DFT results

Within r2SCAN meta-GGA, Cu2CdGeSSe3 (space group Cm) (at 1 GPa) is found to have a cell volume per atom of 22 Å³/atom.
Within HISS, ScZrSi2As2 (space group P4mm) is found to have a calculated band gap of 0.0 eV.
Tl₃Ca₃SeS₂Cl₃ (space group Cm) (+1% uniaxial deformation along [100]) was studied in DD-r2SCANH, where its calculated smallest valence-to-conduction band gap at the same k-point equals 4.257 eV.
Within DFT (PBEsol), InPdPtSc (space group F4̄3m) (-2.4% biaxial strain parallel to (111)) (remark: without LO-TO splitting) is found to have a highest optical phonon frequency at Γ of 238 1/cm.
Within DFT (PBEsol), Sn4ZnTe5 (space group I4) is found to have a cell volume per atom of 29 Å³/atom.
AgLiTi₄ (space group P4/mmm) was studied in DFT (PBEsol), where its bulk modulus B_0 equals 64 GPa.
Within r2SCAN meta-GGA, ordered In₀.₇₅Ga₀.₂₅P (space group P4̄m2) (remark: without LO-TO splitting) is found to have a highest optical phonon frequency at Γ of 349 1/cm.
Al₅Ag (space group C2/m) was studied in r2SCAN-L, where its density of states within about 0.2 eV of the Fermi energy equals 0.364 states/eV per atom.
AuAg5 (space group P-62m) was studied in r2SCAN meta-GGA, where its a-axis lattice constant equals 5.013 angstrom, its cell length c equals 4.783 angstrom, its mass density equals 11.74 g/cm3 and its average distance from each atom to its closest neighbor equals 2.891 angstrom.
Within r2SCAN+D4, CsBaCO3F (space group P-6m2) is found to have a calculated smallest valence-to-conduction band gap at the same k-point of 4.785 eV.
In the lab, unstrained CdS (wurtzite, P63mc) shows a band gap of 2.42 eV (at Γ). Within DFT-LDA, hexagonal CdS (+1% uniaxial deformation along [0001]) is found to have a calculated band gap of 0.9 eV.
Within HSE06 hybrid DFT, Ta₆O (space group C2/m) (remark: without LO-TO splitting) is found to have a highest optical phonon frequency at Γ of 661 1/cm.
ZnTiZr (space group I4mm) was studied in DFT (PBEsol), where its Debye temperature (elastic) equals 323.1 K.
MgB₂SiO₆ (space group R3̄) was studied in DFT (PBEsol), where its conduction-band effective mass equals 1.30 m₀.
Cu₃CsSSe (space group P3m1) was studied in MS0, where its cell volume per atom equals 28 Å³/atom.
TiHfZn₂N₄ (space group P2/m) was studied in N12, where its conduction-band effective mass equals 0.67 m₀.
Al₂CuLiSe₄ (space group I4̄) was studied in DFT-LDA, where its cell volume per atom equals 21 Å³/atom.
Within DFT (PBEsol), Cu₂Au₃V (space group P4/mmm) (in the VPd₃Cu₂ lattice) is found to have a ρ_0 × λ (∥ c) of 12.04 10⁻¹⁶ Ω m².
Within PET-OMAD-S (machine-learned potential), AuPdPtHf (space group I4̄m2) is found to have a stiffness matrix element C44 of 104.2 GPa, a Poisson's ratio from the Hill-averaged bulk and shear moduli of 0.321, a polycrystalline longitudinal sound velocity of 4.205 km s⁻¹, a transverse wave speed c_T in a polycrystalline solid of 2.161 km s⁻¹ and a Debye temperature (elastic) of 284.4 K.
Within r2SCAN meta-GGA, Zr₃Ga₂ScN₆ (space group C2/m) is found to have an average distance from Sc to its 6 nearest neighbors of 2.292 angstrom and an average distance from Ga to its 6 nearest neighbors of 2.233 angstrom.
Y₂CN₂O₂ (space group P6₃/mmc) (+2.25% uniaxial deformation along [0001]) was studied in DFT (PBEsol), where its minimum optical phonon frequency ω_min at the Γ point (imaginary modes negative) equals 31.14 1/cm, its orientationally averaged electronic relative permittivity ε_r,∞ equals 4.122, its polarization-averaged long-wavelength refractive index equals 2.030 and its optical birefringence (extraordinary minus ordinary) equals 0.313.
NiPt (space group R3̄m) (+0.5% biaxial strain parallel to (112̄0)) was studied in MEAM (force field), where its minimum optical phonon frequency ω_min at the Γ point (imaginary modes negative) equals 134.9 1/cm.
In the lab, Ga2S3 (γ, F-43m) at ambient pressure shows a static permittivity of 7.5 (298 K, infrared reflectivity). monoclinic Ga₂S₃ (at 2 GPa) was studied in r2SCAN meta-GGA, where its low-frequency dielectric constant equals 9.
Within DFT (PBEsol), ordered TiTe₀.₇₅Se₀.₂₅ (space group C2) is found to have a cell volume per atom of 19 Å³/atom.
Ni₃V₂ (space group I4/mmm) was studied in DFT (PBEsol), where its density of states within about 0.2 eV of the Fermi energy equals 0.993 states/eV per atom, its Voigt–Reuss–Hill shear modulus equals 86.50 GPa, its E_Hill equals 230.4 GPa, its stiffness matrix element C11 equals 387.0 GPa, its stiffness matrix element C12 equals 105.6 GPa and its stiffness matrix element C13 equals 184.0 GPa.
Within DFT-LDA, Ag₂MgSiS₄ (space group I4̄2m) (remark: doubtful: it includes the strain energy of another functional's geometry) is found to have an E_form of -0.7 eV per atom.
Experiment gives unstrained AlCuCOCl4 (P-1) a volume of 24.41 Å³/atom (298 K, diffraction). AlCuCOCl₄ (space group P1̄) (-1% uniaxial deformation along [100]) was studied in r2SCAN+D4, where its cell volume per atom equals 23 Å³/atom.
SnCoLa₃ (space group Pm3̄m) was studied in DFT-LDA, where its E_form equals -0.4 eV per atom.
NbAs (space group I4₁md) (shear strain of +5.4% between the [100] and [001] directions) was studied in r2SCAN meta-GGA, where its strain energy E_s equals 13.92 meV atom⁻¹ and its shear stress τ equals 4.926 GPa.
Ir₆RuTi (space group P4/mmm) was studied in HSE06 hybrid DFT, where its density of states within about 0.2 eV of the Fermi energy equals 0.606 states/eV per atom.
Within r2SCAN meta-GGA, BiTlMgCl₆ (space group P312) (-1.2% biaxial strain parallel to (112̄0)) is found to have an a-axis lattice constant of 6.791 angstrom, a cell length c of 6.861 angstrom, a mass density of 3.895 g/cm3, an average distance from each atom to its closest neighbor of 2.616 angstrom, a shortest center-to-vertex distance in the Bi coordination polyhedron of 2.713 angstrom and a longest Bi bond length in the first coordination shell of 2.727 angstrom.
InAlAsSb (space group P-4m2) was studied in r2SCAN meta-GGA, where its minimum optical phonon frequency ω_min at the Γ point (imaginary modes negative) equals 41.24 1/cm, its mean κ_lat (T = 300 K) equals 13.06 W/(m·K), its phonon thermal conductivity κ_ph in the plane normal to c at room temperature equals 15.22 W/(m·K), its lattice thermal conductivity parallel to c (300 K) equals 8.737 W/(m·K) and its lattice thermal conductivity (κ_xx + κ_yy + κ_zz)/3 at room temperature with one isotope per element equals 13.16 W/(m·K).